DFT results

compound & symmetry & case & theory & remark & result & observed \\
\hline
argyrodite-type Ag₇AsS₆ & - & - & MS2 & - & volume 20.3 A^3/atom & volume 20.52 Å³/atom (diffraction) \\
SrSn₂Se₄ & Fdd2 & - & r2SCANh & it relaxed far from the starting structure & a 21.304 Å; unit-cell edge length b 21.207 Å; unit-cell edge length c 15.495 Å & a = 21.892, b = 21.893, c = 13.547 Å (293 K, diffraction, on the paper's own axes) \\
ThOTe & P4/nmm & - & B3LYP & it relaxed far from the starting structure & volume 38.9 A^3/atom & volume 21.27 Å³/atom (100 K, diffraction) \\
Ni3TeO6 & R3 & - & HSEsol & - & theoretical lowest direct bandgap 3.59 eV & band gap 2.6 eV (single crystal, optical transmittance) \\
WAl₄ & Cm & - & MACE-MPA-0 (a learned potential that was trained on PBE), at its own relaxed structure and not DFT's & - & volume 15.9 A^3/atom & - \\
NiO & Fm-3m & - & PBEsol+U & on the crystal relaxed again in that & static dielectric constant κ 11.5 & static permittivity 11.7 \\
YAlO₃ & Pnma & - & rev-vdW-DF2 & - & second-order elastic constant C33 375 GPa; second-order elastic constant C44 139 GPa; second-order elastic constant C66 159 GPa & - \\
pyrochlore Sn₂Ta₂O₇ & - & - & HSE06+D3 & - & volume 13.4 A^3/atom & volume 13.04 Å³/atom (diffraction) \\
gillespite I (BaFeSi₄O₁₀) & - & - & optB88-vdW & - & effective isotropic shear modulus μ 26.4 GPa; isotropic Young's modulus 71.8 GPa; Poisson coefficient ν in the isotropic approximation 0.362; second-order elastic constant C11 146 GPa; second-order elastic constant C12 94.8 GPa; second-order elastic constant C13 60.1 GPa & - \\
monoclinic Ga₂Se₃ & - & at the r²SCAN equilibrium geometry & r2SCANh & - & theoretical bandgap 2.17 eV & band gap 1.98 eV (β, 300 K, electrical) \\
ZnAs₂ & P2₁/c & at the r²SCAN equilibrium geometry & CAM-B3LYP & - & theoretical lowest direct bandgap 3.29 eV & band gap 1.05 eV (monoclinic, exciton optical spectroscopy) \\
Tl2O3 & Ia-3 & - & BLYP & - & a 10.923 Å & a = 10.59 Å (D5_3 (bixbyite type), diffraction) \\
spinel ZnCr₂S₄ & - & - & DFT (r2SCAN) & - & a 10.006 Å & a = 9.9 Å (spinel) \\
siderite (FeCO₃) & R3̄c & - & DFT (r2SCAN) & - & site-resolved spin magnetic moment of Fe 3.43 Bohr magnetons & ordered moment 5 μB (calcite type, for Fe, neutron diffraction) \\
Ruddlesden-Popper Ba₃Zr₂S₇ & P4₂/mnm & - & LAK & - & heat of formation -2.18 eV per atom & - \\
trigonal Mg₃Bi₂ & - & - & HSE06+D3 & - & theoretical lowest direct bandgap 0.63 eV & - \\
L21-Ni₂TiAl & - & - & PBE+D3 & - & site-resolved spin magnetic moment of Ni 0.00 Bohr magnetons & - \\
rock-salt NaBr & Fm-3m & on the r2SCAN+rVV10 structure & LC-ωPBE & - & theoretical bandgap 10.59 eV & band gap 7.4 eV \\
delafossite CuGaO2 & R-3m & - & PBE0 & - & theoretical lowest direct bandgap 4.56 eV & CuGaO2 (Pna21): optical gap 1.47 eV (at an unstated temperature, by diffuse reflectance, on a powder) \\
Cs2CdGe3S8 & P212121 & - & DFT (r2SCAN) & - & volume 29.9 A^3/atom & volume 28.32 Å³/atom (293 K, diffraction) \\
MoSi2-type OsAl₂ & - & - & r2SCAN0 & - & a 3.136 Å; unit-cell edge length c 8.275 Å & a = 3.162, c = 8.302 Å \\
LuSi & Cmcm & - & rev-vdW-DF2 & - & heat of formation -0.80 eV per atom & - \\
cubic Laves phase GdAl₂ & - & - & r2SCAN+D4 & - & heat of formation -0.57 eV per atom & - \\
Rb2In2(Te4O10)(TeO3)2 & P-1 & on the r2SCAN structure & DD-r2SCANH with spin-orbit coupling & - & theoretical lowest direct bandgap 5.63 eV & - \\
B₄C & Cm & - & LAK & - & compression modulus 243 GPa & B4C (rhombohedral, R-3m): bulk modulus 254 GPa (298 K) \\
LiV₃O₈ & P2₁/m & - & HSEsol & - & a 6.651 Å; unit-cell edge length b 3.524 Å; unit-cell edge length c 11.612 Å; β angle 104.88 deg & - \\
α-SrSiO₃ & C2/c & - & vdW-DF-cx & - & volume 14.9 A^3/atom & volume 14.87 Å³/atom (293 K, diffraction) \\
chlorargyrite (AgCl) & - & - & SCAN & - & volume 21.1 A^3/atom & volume 21.33 Å³/atom (diffraction) \\
gamma-Ni₃₁Si₁₂ & - & - & r2SCANh & - & magnetic moment 0.00 Bohr magnetons per atom & - \\
Zr₂Co & I4/mcm & - & r2SCAN+D4 & - & volume 18.5 A^3/atom & volume 18.62 Å³/atom (diffraction) \\
MoF₅ & C2/m & - & r2SCAN+D4 & - & site-resolved spin magnetic moment of Mo 0.47 Bohr magnetons & - \\
orthorhombic LaFeO₃ & - & - & revPBE+D3 & - & volume 12.2 A^3/atom & volume 12.14 Å³/atom (275 K, diffraction) \\